First-principles data

* defect chalcopyrite cadmium thiogallate (#82): DFT (PBEsol) (remark: doubtful) calculated smallest valence-to-conduction band gap at the same k-point 2.184 eV [expt.: smallest direct gap = 3.25 eV (thiogallate, 300 K, forbidden transition, optical)]
* BN (F-43m), +1% uniaxial strain along [001]: DFT-LDA mean electronic dielectric constant ε∞ 4.537, polarization-averaged long-wavelength refractive index 2.130, refractive index difference ne − no 0.013 [expt.: unstrained BN (hexagonal layered (hBN), P63/mmc): size of the birefringence = 0.9 (single crystal, at 250 nm, optically negative, imaging spectroscopic ellipsometry); unstrained BN (zincblende, F-43m): electronic permittivity = 4.5, refractive index = 2.1]
* Ba₂CdSbO₆ (#225): r2SCAN meta-GGA density ρ 6.754 g cm⁻³, average nearest-neighbor distance 2.203 Å, cell length a 8.410 Å, mean distance between the cadmium site and the 6 closest atoms 2.226 Å
* NiPt₂Rh (#123): HSE06 hybrid DFT calculated E_gap 0.00 eV